Calculated properties

compound	symmetry	system	experiment	method	remark	result
Ta₂Ru₄CoNi	#123	-	-	vdW-DF2	-	density of states within about 0.2 eV of the Fermi level 0.999 states/eV per atom
α-tungsten	-	-1% uniaxial deformation along [110]	unstrained W (Im-3m): volume = 15.85 Å³/atom (diffraction)	DFT-PBEsol	-	volume 15.6 Å³ per atom
Ti₂Fe₂In	#127	-	-	TM	-	theoretical band gap 0.00 eV
V5CoSi2	P-4m2	+1.2% uniaxial strain along [110]	-	DFT-PBEsol	-	theoretical band gap 0.00 eV
B2In3N4P	I-4m2	-	-	PET-OMAD-S (machine-learned potential)	-	volume 12.6 Å³ per atom
C4H6N6Se3	C2/c	-	-	rVV10	doubtful	mean electron effective mass 6.44 electron masses
SnZn4Se5	I4/mmm	at 5 GPa	-	DFT-r2SCAN	-	change in volume -5.983 %
FeCoPd	Pnma	-	-	PBEsol+DMFT	-	largest lasting moment of a d shell in the paramagnet 2.410 μB; largest instantaneous moment of a d shell 2.700 μB
In2Al4AsPSb4	Cm	-	-	vdW-DF2	-	formation energy -0.28 eV per atom
Rb₂PtF₆ (rubidium hexafluoroplatinate(IV))	#164	-	-	rev-vdW-DF2	-	theoretical smallest direct gap 2.558 eV
V₂RhPt	#123	-	-	SCAN	-	density of states within about 0.2 eV of the Fermi level 0.852 states/eV per atom; mean Fermi velocity 4.152 10⁵ m/s
Mg₂SrUO₆	#148	-	-	DFT-PBEsol	without LO-TO splitting	highest zone-center phonon frequency 732 cm⁻¹
MgFeO₂	#47	-	-	SevenNet-l3i5 (machine-learned potential)	doubtful	volume 9.9 Å³ per atom
HfTi3V8N4	I4mm	-	-	BEEF-vdW	doubtful: it includes the strain energy of another functional's geometry	formation energy -0.84 eV per atom
CrPSiO	#26	parallel spins	-	DFT-HSE06	-	largest spin moment on one atom 4.031 μB
Y2Zr2Rh3	R-3m	-1% biaxial strain in the (0001) plane	-	PET-OMat-S (machine-learned potential)	-	volume 21.3 Å³ per atom
FeSi2	Cmce	-3% biaxial strain in the (010) plane, other dimensions held	-	mTASK	-	mean electron effective mass 3.87 electron masses
C₆H₆ClN (chloroaniline)	#11	-	-	DFT (LDA)	doubtful: it includes the strain energy of another functional's geometry	formation energy -0.11 eV per atom
Cs₂NaVClF₅	#107	↑↓↑↓ spin stacking of (001) planes	-	DFT-PBEsol	-	density 4.158 g/cm³; mean distance to the nearest neighbour 2.264 Å
anticotunnite lithium oxide	-	-	Li2O (antifluorite (C1), Fm-3m): refractive index = 1.644 (at 589 nm)	HSE06+BSE	-	binding energy of the lowest direct exciton 1.292 eV; energy of the lowest bright exciton 6.191 eV; onset of strong absorption (10 per μm) 5.966 eV; reflectance at 589 nm 8.385 %; refractive index at 589 nm 1.815
Hf₂FePdP₂	#115	-	-	TPSS	-	theoretical band gap 0.64 eV
HfNi₅	#65	-	-	DFT-r2SCAN	-	formation energy -0.25 eV per atom
Sc₅Co₄Si	#123	-	-	mBEEF	doubtful: it includes the strain energy of another functional's geometry	formation energy -0.44 eV per atom
LaFeSnN	P4/nmm	spins alternating (001) planes	-	DFT-r2SCAN	-	density of states within about 0.4 eV of the Fermi level 0.318 states/eV per atom; largest spin moment on one atom 2.711 μB; energy relative to the ferromagnetic start -3.80 meV per Fe atom
Cd6S5Te	R3	-	-	EV93	-	hole mass (harmonic mean over directions) 0.443 m_e
Ta₅W₄Al	#123	-	-	SevenNet-l3i5 (machine-learned potential)	without LO-TO splitting	highest zone-center phonon frequency 336 cm⁻¹
Pt3Ag5	Cmmm	+6.75% shear strain between [100] and [010]	-	DFT-r2SCAN	-	mean distance to the nearest neighbour 2.765 Å; shortest distance from Pt to its first shell of neighbours 2.758 Å; longest distance from Pt to its first shell of neighbours 3.003 Å
Co₂₁NiPt₂	#71	-	-	DFT-r2SCAN	-	net magnetic moment 1.71 μB per atom
MgPt4PdSb	P4/mmm	-0.75% biaxial strain in the (001) plane	-	HSEsol	-	theoretical band gap 0.00 eV
PbGeSi	#164	-1.2% isotropic strain within the (0001) plane	-	DFT-r2SCAN	doubtful	energy relative to the unstrained cell -2.098 meV/atom
MgCdHgS₃	#20	-	-	SG4	-	volume 24.2 Å³ per atom
Ru₃Co₂	#139	-1.2% uniaxial deformation along [001]	-	DFT-PBEsol	doubtful	net magnetic moment 0.48 μB per atom